When BaCaCo2F8 (P-1, triclinic) is calculated with r2SCAN+U, the cell volume per atom is 14.7 Å3/atom.

We ran r2SCAN on NiPt (C2/m) and found that its cell volume per atom is 13.1 Å3/atom.

We ran r2SCAN on Ti4PtN2 (Cmcm) and found that its cell volume per atom is 12.5 Å3/atom.

We ran r2SCAN on La2Ir3Ge5 (Ibam) and found that its cell volume per atom is 18.9 Å3/atom.

We ran r2SCAN+rVV10 on Tl2USnTe4 (P2/m, monoclinic) and found that its cell volume per atom is 34.9 Å3/atom.

When CsLaCuCl6 (C2) is calculated with r2SCAN+rVV10, the cell volume per atom is 32.8 Å3/atom.

We ran r2SCAN+rVV10 on In4As3Te (I-42m) and found that its cell volume per atom is 31.0 Å3/atom.

We ran r2SCAN on CuZrF6 (I4/mmm, tetragonal) and found that its cell volume per atom is 16.3 Å3/atom.

When Sc3RhAl3Ge2 (P-62m, hexagonal) is calculated with r2SCAN, the cell volume per atom is 17.3 Å3/atom.

We ran r2SCAN on Mn2PdN (Pmmn) and found that its cell volume per atom is 12.2 Å3/atom.

When YbPdSb (F-43m, cubic) is calculated with r2SCAN, the cell volume per atom is 23.6 Å3/atom. Experimentally, YbPdSb (F-43m) has a volume of 22.58 Å³/atom (diffraction).

We ran r2SCAN+rVV10 on Rb3CeSb2Te6 (C2/m, monoclinic) and found that its cell volume per atom is 37.9 Å3/atom.